r2SCAN+D3(BJ)-ATM predicts that β-InSe (space group P63/mmc) has an average electron effective mass of 0.12 m0. In the lab, InSe (phase not stated) shows an electron mass of 0.143 m_e. HSE06 hybrid DFT gives an isolated sheet of Mo1 S4 Se2 Ti2 (remark: doubtful) an electron affinity of 6.05 eV. GW (G₀W₀@PBE) predicts that hexagonal GaN has a computed E_gap of 2.83 eV. When GaN (P63mc) is measured, the band gap is 3.45 eV (hexagonal). PW91 gives cubic Co1 Rh1 (space group Pm-3m) (remark: not the ground state) a DOS within ~0.2 eV of E_F of 1.622 states/eV per atom, an average band velocity magnitude at E_F of 3.054 10⁵ m/s, a spin polarization near the Fermi level of -40.94 % and a maximum site-projected spin moment of 1.949 μB. PBE0@PBE predicts that hexagonal Mo1 Te4 W1 (space group P-6m2) has a computed direct band gap of 2.103 eV. DFT (PBE) gives trigonal Mg1 S4 Zn3 (space group P3m1) ((0001) in-plane biaxial strain of +1.5%, no out-of-plane cell relaxation) a computed E_gap of 2.25 eV. When Zn0.75Mg0.25S (alloy, P63mc) is measured, the band gap is 3.95 eV (film, 300 K, optical transmission). HSE06 hybrid DFT gives an isolated sheet of In2 S1 Se1 a computed E_gap of 2.72 eV. GW (G₀W₀@PBE) gives cubic O2 Ti1 (space group Fd-3m) ((001)-plane biaxial strain: +2.25%) a computed direct band gap of 5.528 eV. Experimentally, unstrained O2 Ti1 (anatase, I41/amd) has a smallest direct gap of 3.98 eV (experiment quoted from earlier work). DFT-LDA gives rhombohedral Ga1 In1 O6 Sc2 (space group R3) ((0001)-plane biaxial strain: +1%) (remark: doubtful) a directionally averaged hole effective mass (harmonic mean) of 2.485 m0. DFT (PBEsol) predicts that tetragonal Hf1 Ni2 Ta1 (space group P4/mmm) has an a-axis lattice constant of 3.080 Å, a c of 6.266 Å, a density of 13.32 g/cm^3 and a mean nearest-neighbour (NN) spacing of 2.635 Å. WC predicts that tetragonal Ag1 Cs1 F3 (space group I4/mcm) ((001)-plane biaxial strain: +0.8%) has a DOS within ~0.2 eV of E_F of 0.217 states/eV per atom, an energy difference ΔE with respect to the unstrained lattice of -0.044 meV/atom and an average in-plane normal stress (+ tensile, − compressive) of 0.357 GPa. PET-MAD-S 1.6 (machine-learned potential) gives rhombohedral Hf1 N1 Si1 Ti1 (space group R3m) a G_Hill of 92.37 GPa, a polycrystalline Young's modulus (Hill) of 233.2 GPa, a second-order elastic constant C11 of 266.6 GPa, a second-order elastic constant C12 of 84.19 GPa, a second-order elastic constant C13 of 113.6 GPa and a second-order elastic constant C33 of 332.4 GPa. DFT (PBE) predicts that RuCoIr2Si8 (space group P2/m) has an atomic volume of 14.8 A^3/atom. HSE06 hybrid DFT gives tetradymite-type Sb2SeTe2 (space group R-3m) ((0001)-plane biaxial strain: -1.6%) a computed E_gap of 0.00 eV. When unstrained Sb2SeTe2 (R-3m) is measured, the band gap is 0.34 eV (296 K, optical transmission). PBE0@PBE gives monoclinic Mo2 Se7 Te1 W2 (space group Pm) ((001) in-plane biaxial strain of +2%, no out-of-plane cell relaxation) a computed direct band gap of 2.124 eV. r2SCAN meta-GGA predicts that Cd2HgS3 (space group I-4m2) has an atomic volume of 25.7 A^3/atom. BLYP predicts that GaAl3N4 (space group P-4m2) (remark: without LO-TO splitting) has a highest optical phonon frequency at Γ of 784 cm-1. PBE+D3(BJ) predicts that rhombohedral P2 Pb1 Si1 (space group R3m) ((0001)-plane biaxial strain: -0.8%) has an energy difference ΔE with respect to the unstrained lattice of 1.246 meV/atom and an average in-plane normal stress (+ tensile, − compressive) of -0.895 GPa. DFT-LDA gives wurtzite SiGe (space group P63mc) ((0001) in-plane biaxial strain of +3%, no out-of-plane cell relaxation) a lowest zone-centre optic mode frequency (negative when imaginary) of 67.65 cm-1. DFT-LDA gives YLuSi2O7 (space group C2) a computed E_gap of 4.60 eV. DFT (PBE) gives PdCoOS (space group R3m) an average band velocity magnitude at E_F of 2.843 10⁵ m/s. DFT (PBEsol) predicts that trigonal Al3 Bi1 P1 Sb1 (space group P3m1) has an atomic volume of 27.3 A^3/atom. PBE+D3(BJ) predicts that HfSSe (space group P-3m1) has a second-order elastic constant C33 of 44.31 GPa, a second-order elastic constant C44 of 12.76 GPa and a ν_H of 0.208. DFT-LDA predicts that hexagonal C2 W1 Zr1 (space group P-6m2) has a computed E_gap of 0.00 eV.